At the r²SCAN level, LaYCo<sub>2</sub>Ga<sub>2</sub> in #164 shows an average volume per atom of 20.3 Å³/atom. At the r2SCAN+rVV10 level, C<sub>8</sub>H<sub>24</sub>La<sub>2</sub>O<sub>20</sub>P<sub>4</sub> in #2 shows an average volume per atom of 9.7 Å³/atom. According to r²SCAN, Ba<sub>2</sub>InGa<sub>2</sub> in #15 has an average volume per atom of 32.1 Å³/atom. At the r2SCAN+rVV10 level, Rb<sub>5</sub>As<sub>2</sub>I<sub>2</sub> in #64 shows an average volume per atom of 40.9 Å³/atom. At the r2SCAN+rVV10 level, Ba4PdBi8 in Pmm2 shows an average volume per atom of 34.8 Å³/atom. According to r2SCAN+U, Rb<sub>2</sub>LaPuO<sub>6</sub> in #225 has an average volume per atom of 17.1 Å³/atom. According to r2SCAN+rVV10, CeLi2K2Se4 in C2/m has an average volume per atom of 26.0 Å³/atom. At the r²SCAN level, LaAuSi in P63/mmc shows an average volume per atom of 23.4 Å³/atom. According to r²SCAN, Hf<sub>4</sub>CoP in #124 has an average volume per atom of 17.8 Å³/atom. According to r²SCAN, Y<sub>2</sub>Sc<sub>6</sub>O in #139 has an average volume per atom of 23.8 Å³/atom. At the r²SCAN level, Sc<sub>6</sub>RhAl<sub>3</sub> in #11 shows an average volume per atom of 19.8 Å³/atom. At the r²SCAN level, Ca<sub>6</sub>AgIn<sub>3</sub> in #11 shows an average volume per atom of 29.5 Å³/atom. According to r²SCAN, Tl in #194 has an average volume per atom of 30.1 Å³/atom. In the lab, it shows a volume of 28.57 Å³/atom (297 K, diffraction). At the r2SCAN+rVV10 level, La<sub>2</sub>S<sub>3</sub> in #11 shows an average volume per atom of 27.1 Å³/atom. In experiments on La2S3 (Pnma), the volume is 25.78 Å³/atom (diffraction). According to r²SCAN, Y<sub>4</sub>CoGa in #15 has an average volume per atom of 26.1 Å³/atom. At the r2SCAN+rVV10 level, NaYPaS<sub>4</sub> in #74 shows an average volume per atom of 27.2 Å³/atom. At the r²SCAN level, Fe<sub>13</sub>Ir<sub>3</sub> in #38 shows an average volume per atom of 12.4 Å³/atom. At the r2SCAN+rVV10 level, PrHoSe<sub>3</sub> in #63 shows an average volume per atom of 26.6 Å³/atom. According to r²SCAN, La<sub>2</sub>MnPt<sub>6</sub>B in #166 has an average volume per atom of 18.6 Å³/atom. At the r²SCAN level, Y<sub>3</sub>Ag<sub>3</sub>Au<sub>2</sub> in #189 shows an average volume per atom of 22.6 Å³/atom. According to r2SCAN+U, RbKNp<sub>2</sub>Cl<sub>8</sub> in #2 has an average volume per atom of 35.3 Å³/atom. According to r2SCAN+rVV10, C<sub>11</sub>H<sub>11</sub>Br<sub>2</sub>N<sub>2</sub>Sb in #11 has an average volume per atom of 11.9 Å³/atom. At the r²SCAN level, CaLa<sub>2</sub>Pd<sub>4</sub>Sb<sub>3</sub> in #115 shows an average volume per atom of 23.5 Å³/atom. At the r²SCAN level, Y<sub>4</sub>Cu<sub>5</sub>As<sub>8</sub> in #38 shows an average volume per atom of 18.3 Å³/atom.